CaCoSb2 [P4/nmm] | BLYP | net spin moment: 0.14 μ_B/atom
GdLa6Se8 [Fm-3m], -2.4% biaxial strain in the (001) plane | DFT-r2SCAN | net spin moment: 0.48 μ_B/atom
Fe8MnPdPt2 [Amm2], +2.25% shear strain between [001] and [010] | r2SCAN+rVV10 (remark: not the ground state) | net spin moment: 2.39 μ_B/atom
FeNi4Pt [C2/m], +1.8% shear strain between [001] and [010] | DFT-PBEsol | net spin moment: 0.94 μ_B/atom
Co4Fe3Pd3 [P3m1] | HSEsol | net spin moment: 1.82 μ_B/atom
chromium selenide bromide [C2/m], spins parallel | HSE12 | net spin moment: 1.00 μ_B/atom
Fe4CoAl2 [R-3m], at 6 GPa | DFT (LDA) | net spin moment: 0.96 μ_B/atom
CsErSe2 [R-3m], on the lattice of CsErS2 | DFT-HSE06 | net spin moment: 0.75 μ_B/atom
Heusler FeCo2Ge [Fm-3m] | WC | net spin moment: 1.35 μ_B/atom [observed: saturation moment per atom = 1.435 μB (full-Heusler)]
Au5Ti3 [P4/mmm], +1.5% shear strain between [001] and [100] | DFT-PBEsol (remark: doubtful: the cells may be in different spin or electronic states, so their differences needn't come from the stated change) | net spin moment: 0.04 μ_B/atom
isoferroplatinum (FePt3) | DFT-r2SCAN (remark: not the ground state) | net spin moment: 1.18 μ_B/atom [observed: FePt3 (disordered, Fm-3m): saturation moment per atom = 1 μB (disordered by plastic deformation, 24.9 at.% Fe)]
Mn2CrTe6 [C2/m] | rev-vdW-DF2 | net spin moment: 0.93 μ_B/atom
Co3Fe2 [P3m1], -2% uniaxial strain along [0001] | DFT-r2SCAN | net spin moment: 2.17 μ_B/atom
Cd5Sc4Ti [P4/mmm], +0.5% biaxial strain in the (110) plane | DFT-HSE06 | net spin moment: 0.14 μ_B/atom
As3Li4MnO12V [P1] | PBEsol+SOC | net spin moment: 0.33 μ_B/atom
Cr5CsSe8 [C2/m], at 1 GPa | DFT-r2SCAN | net spin moment: 1.07 μ_B/atom
Au2NpSi2 [I4/mmm] | PBEsol+SOC | net spin moment: 0.71 μ_B/atom
Br3Cs2I3Mo [P-3m1], +1% biaxial strain in the (0001) plane | DFT-HSE06 | net spin moment: 0.22 μ_B/atom
UAsSe [I4/mmm] | DFT-HSE06 | net spin moment: 0.85 μ_B/atom [observed: UAsSe (P4/nmm): saturation moment per atom = 0.43 μB (4.2 K, spontaneous moment from easy-axis magnetisation)]
Al3Fe2Ru [P4/mmm] | r2SCAN+SOC | net spin moment: 0.52 μ_B/atom
manganese aluminum boride MAB phase, -1% uniaxial strain along [001] | DFT-r2SCAN | net spin moment: 0.19 μ_B/atom
MnSe5Ta [P2_1/m], spins ferromagnetic | r2SCAN+rVV10 | net spin moment: 0.55 μ_B/atom
CoPt2W [I4/mmm], spins alternating (001) planes | DFT-r2SCAN | net spin moment: 0.00 μ_B/atom
Fe2Te3Tl [Cmcm], spins up-down-up-down | DFT-HSE06 | net spin moment: 0.00 μ_B/atom